Calculated properties

Q: What does PBEsol+DMFT give for rhombohedral Mo$_{2}$V$_{2}$C$_{3}$ (R3m) (pressurized to 16 GPa)?
A: The largest lasting moment of a d shell in the paramagnet is 0.177 μB, the largest instantaneous moment of a d shell is 1.743 μB and the mass enhancement of the quasiparticles is 1.163.

Q: What does mBEEF give for rhombohedral HgGa$_{4}$As$_{4}$Se (R3m)?
A: The hole mass (harmonic mean over directions) is 0.093 m_e.

Q: What does HSE06 hybrid DFT give for rhombohedral KIrF$_{6}$ (R$\bar{3}$m)?
A: The onset of strong absorption (10 per μm) is 4.607 eV, the reflectance at 589 nm is 4.495 %, the refractive index at 589 nm is 1.471, the extinction coefficient at 589 nm is 0.234, the refractive index at 193 nm is 1.456 and the extinction coefficient at 193 nm is 0.130.

Q: What does SevenNet-l3i5 (machine-learned potential) give for Ca2MgAsN (P4/mmm) (remark: without LO-TO splitting)?
A: The top optical phonon is 538 cm⁻¹.

Q: What does PET-MAD-S 1.6 (machine-learned potential) give for tetragonal HfZr$_{2}$Ag (P4/mmm)?
A: The shear modulus (Hill average) is 34.57 GPa, the Young's modulus (Hill average) is 91.79 GPa, the elastic constant C11 is 124.4 GPa, the elastic constant C12 is 60.44 GPa, the elastic constant C13 is 77.43 GPa and the elastic constant C33 is 119.4 GPa.

Task: estimate the r2SCAN meta-GGA result for tetragonal Rh$_{8}$Ge (I4/mmm) (remark: doubtful: it includes the strain energy of another functional's geometry).
Answer: energy of formation -0.05 eV per atom

Q: What does PET-OMAD-S (machine-learned potential) give for hexagonal Sn$_{4}$C$_{2}$TeSe (P$\bar{6}$m2) (pressurized to 6 GPa)?
A: The volume is 18.6 Å³ per atom.

Task: estimate the r2SCAN+D3(BJ) result for orthorhombic C$_{2}$N$_{2}$O (Cmce).
Answer: volume 17.0 Å³ per atom

Task: estimate the SCAN result for cubic CuRh$_{2}$Se$_{4}$ (Fd$\bar{3}$m).
Answer: density of states within about 0.4 eV of the Fermi level 0.440 states/eV per atom

Task: estimate the DFT (PBEsol) result for Y$_{2}$Ru$_{2}$O$_{7}$ pyrochlore (uniaxial strain ∥ [001]: -1.5%, transverse dimensions constant).
Answer: density of states within about 0.4 eV of the Fermi level 0.687 states/eV per atom, spin polarisation near the Fermi level -13.54 % and largest spin moment on one atom 0.212 μB
As measured, unstrained Y2Ru2O7 (cubic pyrochlore, Fd-3m) has an ordered moment of 1.36 μB (for Ru, neutron powder diffraction).

Task: estimate the r2SCAN meta-GGA result for Fe5Co2Ni5 (C2/m).
Answer: volume 11.2 Å³ per atom

Q: What does optB86b-vdW give for tetragonal Li$_{2}$SrNb$_{2}$O$_{7}$ (I4/mmm) (biaxially strained by -1% in the (001) plane)?
A: The computed smallest direct gap is 2.106 eV.